CePdPb [P-62m] / DFT-r2SCAN / mean atomic volume: 24.4 Å3/atom
Sc8As3NS3 [R-3m] / DFT-r2SCAN / mean atomic volume: 19.3 Å3/atom
RbRh$_3$S$_5$ [C2/m] / DFT-r2SCAN / mean atomic volume: 19.4 Å3/atom
Rb$_2$PbHf$_3$O$_8$ [R3m] / DFT-r2SCAN / mean atomic volume: 17.6 Å3/atom
SrRhZnIn [R3m] / DFT-r2SCAN / mean atomic volume: 24.3 Å3/atom
Ta$_2$PtSe$_4$S$_2$ [C2/m] / r2SCAN+rVV10 / mean atomic volume: 21.2 Å3/atom
Fr2KInSb2 [Ibam] / r2SCAN+rVV10 / mean atomic volume: 42.9 Å3/atom
YCo$_2$Si$_2$ [I4/mmm] / DFT-r2SCAN / mean atomic volume: 14.4 Å3/atom
LaAg$_3$Au [I4mm] / DFT-r2SCAN / mean atomic volume: 22.2 Å3/atom
Ba$_2$SrRhO$_6$ [C2/m] / DFT-r2SCAN / mean atomic volume: 15.5 Å3/atom
Ca2Cu3Ge [P63/mmc] / DFT-r2SCAN / mean atomic volume: 17.4 Å3/atom
C$_{18}$H$_9$Cl$_2$N$_3$O$_3$ [P-1] / r2SCAN+rVV10 / mean atomic volume: 11.1 Å3/atom
BaAgAuZn$_2$ [Imm2] / DFT-r2SCAN / mean atomic volume: 23.0 Å3/atom
La2IrAl3 [R-3m] / DFT-r2SCAN / mean atomic volume: 20.7 Å3/atom
CoNi [Pmma] / DFT-r2SCAN / mean atomic volume: 10.6 Å3/atom
Pd$_6$Ag$_5$S [Immm] / DFT-r2SCAN / mean atomic volume: 15.9 Å3/atom
CuP$_3$O$_9$ [Cc] / DFT-r2SCAN / mean atomic volume: 11.8 Å3/atom
NaBiCo$_2$F$_8$ [Cmmm] / r2SCAN+U / mean atomic volume: 13.9 Å3/atom
Ho(IO$_3$)$_3$ [P2$_1$/c] / DFT-r2SCAN / mean atomic volume: 15.1 Å3/atom
RbSc$_3$O$_5$ [Pnma] / DFT-r2SCAN / mean atomic volume: 14.0 Å3/atom
C$_6$H$_6$AgBF$_4$N$_4$ [Pc] / r2SCAN+rVV10 / mean atomic volume: 10.4 Å3/atom; vs observed: volume = 11.36 Å³/atom (298 K, diffraction)
CsRb$_2$PbBr$_5$ [Immm] / r2SCAN+rVV10 / mean atomic volume: 42.2 Å3/atom
CaIrZn$_2$ [Cmcm] / DFT-r2SCAN / mean atomic volume: 18.9 Å3/atom
Cs$_2$TiH$_4$F$_{10}$ [P2$_1$/c] / DFT-r2SCAN / mean atomic volume: 14.9 Å3/atom